WC gives Co2B3 (P63/mmc) a formation energy per atom of -0.2 eV per atom.

r²SCAN predicts that MgCu7O8 (Cm, monoclinic) has a density of states within about 0.4 eV of the Fermi energy of 1.012 states/eV per atom.

PET-MAD-S 1.6+D3(BJ) (machine-learned potential) predicts that C24H16S2 (P2_1/c, monoclinic) (P = 0.5 GPa) has a volume of 9 A^3/atom. Experiment gives C24H16S2 (P21/c) at ambient pressure a volume of 10.14 Å³/atom (293 K, diffraction).

MACE-MPA-0 (machine-learned potential) gives Sc4RuNi2Zn (R-3m, rhombohedral) an incompressibility of 101 GPa.

GGA-PBEsol predicts that Nb2Ag (P4/nmm, tetragonal) has an incompressibility of 169 GPa.

rVV10 gives C4H5N3Se (P-1, triclinic) (P = 1.5 GPa) (remark: doubtful: the cell isn't fully relaxed) a volume of 10 A^3/atom.

rVV10 predicts that C6H4N2S4 (P2_1/c, monoclinic) has a ρ of 1.869 g/cm^3, a mean nearest-neighbour distance of 1.319 Å, a lattice constant b of 6.610 Å, a lattice parameter β (conventional cell) of 110.0 degrees and a S-site bond distance averaged over the first neighbor shell of 1.685 Å.

r²SCAN gives NaCa3Ta4N8 (R-3m, rhombohedral) a theoretical E_gap of 0.0 eV.

SevenNet-0 (machine-learned potential) gives HgZnSeTe (P3m1, trigonal) a frequency of the lowest Γ-point optical mode (negative values denote imaginary frequencies) of 19.91 cm⁻¹.

r²SCAN predicts that V3Re3Sb2 (R32, rhombohedral) has a formation energy per atom of 0.1 eV per atom.

r²SCAN predicts that CuPd5Cd2 (I4/mmm) has a ρ of 10.89 g/cm^3, a mean nearest-neighbour distance of 2.762 Å, a lattice constant a of 5.842 Å, a unit-cell parameter c of 7.334 Å and an average nearest-neighbor distance at the 12-coordinate Cu site of 2.815 Å.

r²SCAN+D3(BJ) gives Si2CO6 (C2) (+0.5% biaxial strain in the (001) plane) a strain energy of 0.139 meV per atom and an average in-plane stress (σ_xx + σ_yy)/2 (tensile > 0) of 0.871 GPa.

LAK predicts that Cd2Hg2STe3 (P3m1, trigonal) (remark: doubtful: it includes the strain energy of another functional's geometry) has a formation energy per atom of -0.3 eV per atom.

SevenNet-l3i5 (machine-learned potential) predicts that Ba2CdH6 (I4/mmm, tetragonal) has a c44 of 26.35 GPa, a VRH Poisson's ratio of 0.252, a polycrystalline P-wave velocity of 3.735 km/s, a S-wave velocity of the polycrystalline material of 2.151 km/s and a Debye temperature derived from elastic moduli of 287.3 K.

LDA gives C2Sb2O6S2 (C2/c, monoclinic) (P = 6 GPa) an electron effective mass m* of 0.85 mₑ.

PET-OMat-S (machine-learned potential) predicts that InGa5B2Sb8 (R3m) has a frequency of the lowest Γ-point optical mode (negative values denote imaginary frequencies) of 20.22 cm⁻¹.